DFT results

| crystal | symmetry | system | theory | remark | volume per atom [Å³ per atom] | experiment |
|---|---|---|---|---|---|---|
| V2NiPt2Pd | Pmm2 | - | OFR2 | - | 13.4 | - |
| LuTlSe2 | R-3m | - | GGA-PBEsol | - | 26.8 | - |
| TiGa | P4/mmm | - | OFR2 | - | 16.7 | - |
| VPd | Pmma | +1.5% uniaxial strain along [100] | HSE | - | 13.8 | - |
| MnCo2Al | Fm-3m | - | HSE | doubtful | 13.4 | - |
| Ra2YPO6 | Fm-3m | - | r²SCAN | - | 13.5 | - |
| NbN | Cm | - | PET-OMat-S (machine-learned potential) | - | 12.2 | NbN (Fm-3m): volume = 10.52 Å³/atom (diffraction) |
| RaS | Fm-3m | - | r²SCAN+rVV10 | - | 35.7 | - |
| Rb2HgGeSe4 | I-42m | - | GGA-PBEsol | - | 28.9 | - |
| Hf2N | Pnnm | - | GGA-PBEsol | - | 15.0 | - |
| AgScTe2 | P-4m2 | - | PET-OMat-S (machine-learned potential) | - | 34.5 | - |
| Mg2ZnSi | Amm2 | - | GGA-PBEsol | - | 18.5 | - |
| BiSb3SeTe5 | Pm | - | r²SCAN+D4+SOC | - | 32.7 | - |
| AuCuIn2Se4 | I-4 | - | r²SCAN | - | 26.0 | - |
| Sc2YAl2N5 | R3m | - | GGA-PBEsol | - | 10.6 | - |
| Ta3NbHf2C6 | P3m1 | - | TPSS | - | 11.6 | - |
| Cs2KZrOF5 | I4mm | - | GGA-PBEsol | - | 19.8 | - |
| antifluorite Mg2Ge | Fm-3m | - | SCAN | - | 21.5 | - |
| NaHS | I4/m | +2.4% biaxial strain in the (001) plane | PBEsol+D3 | - | 16.5 | - |
| SrLiN | I4mm | - | GGA-PBEsol | - | 15.5 | - |
| PdGeSi | I4mm | - | GGA-PBEsol | - | 15.5 | - |
| L12 NbRh3 | - | +1.5% biaxial strain in the (110) plane | HSE | - | 14.5 | unstrained NbRh3 (Pm-3m): volume = 14.43 Å³/atom (diffraction) |
| MoP2 | Fd-3m | - | GGA-PBEsol | - | 45.8 | - |
| Na2LiAg2AuC6 | C2 | - | HISS | - | 20.1 | - |